formula; symmetry; system; lab value; functional; remark; volume per atom [Å³ per atom]
Re1 S1 Te1; P-6m2; -; Re1 S1 Te1 (F-43m): volume = 21.11 Å³/atom (296 K, diffraction); rev-vdW-DF2; -; 21.1
bct C; I4/mmm; -; C (Fd-3m): volume = 5.67 Å³/atom (283 K, diffraction); r²SCAN; -; 6.0
N1 Zr1; P63/mmc; (11-20) in-plane biaxial strain of -1.5%; unstrained N1 Zr1 (Fm-3m): volume = 11.99 Å³/atom (diffraction); GGA-PBEsol; -; 11.6
ordered PbSe0.5Te0.5; R-3m; -; -; GGA-PBEsol; -; 30.6
beta-tin Si; -; -; Si (Fd-3m): volume = 20.02 Å³/atom (300 K, diffraction); DFT-LDA; -; 15.0
ZrB12; Fm-3m; -; volume = 7.82 Å³/atom (293 K, diffraction); GGA-PBEsol; -; 7.7
SrCo2O3; Cmmm; -1.6% biaxial strain in the (010) plane; -; CHGNet 0.3.0 (machine-learned potential); doubtful: it relaxed to a cell whose proportions differ from the given one's by over 8%; 13.6
Ca1 O6 Sr1 Zr2; P4/mmm; -; -; CHGNet 0.3.0 (machine-learned potential); -; 14.6